Within LDA, zinc-blende BP (F-43m) is found to have a hole effective mass mh* harmonically averaged over directions of 0.282 m0.
Within HSE06, the ruthenium indium fluoride RuInF₆ (R3̄m, no. 166) (remark: not the ground state) is found to have a hole effective mass mh* harmonically averaged over directions of 0.409 m0 and a maximum atom-resolved spin moment of 1.871 μ_B.
K2Hg2STeSe (Cm) was studied in r²SCAN (remark: doubtful), where its hole effective mass mh* harmonically averaged over directions equals 0.440 m0.
Within GGA-PBEsol, Ca₂SnSiP₄ (I4̄, no. 82) (in the unit cell of Cd₂SnSiP₄) (remark: doubtful) is found to have a hole effective mass mh* harmonically averaged over directions of 1.503 m0.
C₇H₈As₂O₂ (Cc, no. 9) was studied in r2SCAN+D3(BJ) (remark: doubtful), where its hole effective mass mh* harmonically averaged over directions equals 2.850 m0.
When unstrained Ba2MnS3 (orthorhombic Pnma) is measured, the ordered moment is 3.38 μB (single crystal, for Mn, 4 K, single-crystal neutron diffraction). Within HSE06, Ba2MnS3 (Pnma) (on the lattice of Ba2ZnS3) is found to have a hole effective mass mh* harmonically averaged over directions of 0.693 m0 and a maximum atom-resolved spin moment of 4.211 μ_B.
Within rev-vdW-DF2, ordered SnTe₀.₁₂₅S₀.₈₇₅ (Cm, no. 8) is found to have a hole effective mass mh* harmonically averaged over directions of 1.011 m0.
Within WC, Ba₂CaB₆O₁₂ (R3̄, no. 148) is found to have a hole effective mass mh* harmonically averaged over directions of 2.592 m0.
Experimentally, InP (P63mc) has a hole mass of 0.25 m_e (nanostructure, in the basal plane, magneto-photoluminescence up to 29 T). WZ InP was studied in GGA-PBEsol, where its hole effective mass mh* harmonically averaged over directions equals 0.149 m0.
Within TASK, the lead cadmium tin telluride Pb₂CdSnTe₄ (R3m, no. 160) is found to have a hole effective mass mh* harmonically averaged over directions of 0.281 m0.
Al6Se5S (P3m1) (-1.5% biaxial strain in the (0001) plane) was studied in EV93, where its hole effective mass mh* harmonically averaged over directions equals 0.732 m0.
Within HLE16, the zirconium titanium platinum silicide ZrTi₂Pt₃Si₃ (P3m1, no. 156) (+2% equibiaxial strain in (0001), other strain components zero) is found to have a hole effective mass mh* harmonically averaged over directions of 0.741 m0.
Ga₂Se₂Te (I4₁md, no. 109) (+0.75% equibiaxial strain in (001)) was studied in SOGGA, where its hole effective mass mh* harmonically averaged over directions equals 0.368 m0, its E_strained − E_unstrained equals 0.455 meV atom⁻¹ and its average in-plane normal stress (+ tensile, − compressive) equals 0.451 GPa.
C₉H₅N (P1̄, no. 2) was studied in r2SCAN+rVV10, where its hole effective mass mh* harmonically averaged over directions equals 3.091 m0.
Within GGA-PBEsol, the magnesium scandium aluminum telluride MgScAlTe₄ (I4̄, no. 82) (-0.5% [110] uniaxial strain) (remark: doubtful) is found to have a hole effective mass mh* harmonically averaged over directions of 0.972 m0.
Within GGA-PBEsol, orthorhombic CdTiO₃ (Pnma, no. 62) (-1.6% [001] uniaxial strain) is found to have a hole effective mass mh* harmonically averaged over directions of 4.814 m0, a median energy of optical excitations of 4.703 eV, an E_strained − E_unstrained of 2.160 meV atom⁻¹ and an applied uniaxial stress (σ > 0 for tension) of -3.777 GPa.